Simulation summary

beta-FeB in No. 62 was studied in LDA, where its density of states within about 0.2 eV of the Fermi energy equals 0.840 states/eV per atom, its spin polarization P close to the Fermi level equals -62.83 % and its maximum site-projected spin moment equals 1.336 μ_B. Experiment gives it an ordered moment of 1.1 μB (for Fe, 4 K, magnetisation).
Within PBEsol, PdPtSe2S2 in P-1 is found to have an average distance between Pt and its 4 nearest neighbours of 2.365 Å.
Within LDA+U, a 2D sheet of MnS2 in No. 2 (2 layers) is found to have a VBM depth below vacuum of 5.94 eV.
W6Ti in No. 12 was studied in EAM (force field), where its bulk modulus B equals 259 GPa.
Within PBE, neutral V_Ta in zinc blende TaC (32-atom cell, C-rich) is found to have an energy of formation of 4.10 eV.
Within PBE, the (110) surface of PdNiZn2 in Pmmm (4.3 Å film) is found to have a density of states within about 0.2 eV of the Fermi energy of 0.458 states/eV per atom.
Within HSE06@PBE, a 2D sheet of SnPbI6 in No. 146 (2 layers) is found to have a calculated energy gap of 1.45 eV.
Neutral v_Hf in VTiHfN3 in No. 156 (24-atom cell) was studied in optB88-vdW, where its density of states within about 0.4 eV of the Fermi energy equals 0.410 states/eV per atom.
Si4Ge3Sn in P1 was studied in r2SCAN, where its lattice parameter a equals 3.991 Å, its cell parameter along the b axis equals 6.935 Å and its c equals 6.944 Å.
Ga_Si (next to 3 Co, 1 Ni and 6 Si) in NiCoTiSi6 in No. 156 (16.7% Ga) was studied in LDA, where its density of states within about 0.4 eV of the Fermi energy equals 0.348 states/eV per atom.
Within SevenNet-l3i5 (machine-learned potential), Si2CGe in R3m (remark: doubtful: it relaxed to a cell whose proportions differ from the given one's by over 8%) is found to have a ΔHf of 0.20 eV atom⁻¹.
a GaInPAs(0 1 0) slab in No. 8 (10.3 Å film) was studied in PBE, where its VBM depth below vacuum equals 5.10 eV.
A neutral Ga-on-Mn antisite in L10 MnGa in P4/mmm (32-atom cell) was studied in PBEsol, where its density of states within about 0.4 eV of the Fermi energy equals 0.527 states/eV per atom, its spin polarization P close to the Fermi level equals -28.68 %, its cell spin magnetic moment equals 35.76 μ_B and its maximum site-projected spin moment equals 2.565 μ_B.
a NiCoFe2(1 1 0) slab in No. 47 (4.1 Å film) was studied in PBE, where its net spin moment equals 2.04 μ_B/atom.
Within EAM (force field), a Pd2CoFe(1 1 0) slab in No. 47 (4.4 Å film) is found to have a surface energy σ of 1.63 J m⁻².
Within SevenNet-0 (machine-learned potential), FeMn3Te4 in No. 164 is found to have an elastic stiffness coefficient c44 of 24.08 GPa.